Crystal	Symmetry	System	Method	Lowest optical phonon at Γ (negative if imaginary) by r2SCAN+U [cm⁻¹]	Highest phonon at Γ without the LO shift by r2SCAN+U [cm⁻¹]	Lowest phonon among the waves that double the cell (negative if imaginary) by r2SCAN+U [cm⁻¹]	Most imaginary phonon (negative, or 0 if there is none) by r2SCAN+U [cm⁻¹]	Top of the phonon spectrum by r2SCAN+U [cm⁻¹]	Mean phonon frequency by r2SCAN+U [cm⁻¹]	lab value
F$_{5}$RbTi	#176	element: Ti	r²SCAN+U, harmonic	47	686	28	0	744	262	-
Ba$_{2}$NiO$_{6}$U	#225	-	harmonic phonons (r²SCAN+U, with PBE+U's Born charges)	59	739	66	0	739	268	highest zone-centre phonon 743 cm⁻¹ (powder, Raman)
F$_{6}$InV	#74	-	harmonic phonons (r²SCAN+U, with PBE+U's Born charges)	78	610	28	0	639	281	-
monoclinic KMnO2	C2/m, #12	-	harmonic phonons (r²SCAN+U+rVV10, with PBE+U's Born charges)	131	592	63	0	689	312	-